r²SCAN run on TiH2 in P4_2/mnm finished: volume per atom = 8.2 Å³/atom; vs experiment: TiH2 (Fm-3m): volume 7.25 Å³/atom (diffraction)
PET-OMat-S (machine-learned potential) run on Al4PAs3 in R3m finished: volume per atom = 22.8 Å³/atom
PBEsol run on Hf2Ge in I4/mcm, (001) in-plane biaxial strain of +1.5% finished: volume per atom = 19.2 Å³/atom
PET-OMAD-S (machine-learned potential) run on zinc-blende AlP in F-43m finished: volume per atom = 20.5 Å³/atom
GFN1-xTB (tight binding) run on ordered Si0.5Sn0.5 in R-3m finished: volume per atom = 26.5 Å³/atom
PBEsol+D3(BJ) run on InP, (111) in-plane biaxial strain of +0.75% finished: volume per atom = 24.9 Å³/atom; vs experiment: unstrained InP (F-43m): volume 25.03 Å³/atom (diffraction)
SevenNet-l3i5 (machine-learned potential) run on fluorite-type PtAl2 in Fm-3m finished: volume per atom = 17.5 Å³/atom; vs experiment: volume 17.20 Å³/atom (diffraction)
PBEsol run on CaC2 in I4/mmm, (100) in-plane biaxial strain of +1.6% finished: volume per atom = 15.8 Å³/atom; vs experiment: unstrained CaC2 (P-1): volume 16.32 Å³/atom (diffraction)
r²SCAN run on alpha-GeTe in R3m, at 3 GPa finished: volume per atom = 25.8 Å³/atom; vs experiment: GeTe (Fm-3m) at ambient pressure: volume 27.27 Å³/atom (diffraction)
SCAN run on Pt finished: volume per atom = 14.8 Å³/atom; vs experiment: volume 15.08 Å³/atom (diffraction)
non-SCC DFTB (tight binding) run on quartz (SiO2) in P3_121, pressurized to 2 GPa finished: volume per atom = 11.5 Å³/atom; vs experiment: SiO2 (P3221) at ambient pressure: volume 12.57 Å³/atom (diffraction)
LAK run on YPd2Sn in Fm-3m finished: volume per atom = 20.4 Å³/atom; vs experiment: volume 18.81 Å³/atom (diffraction)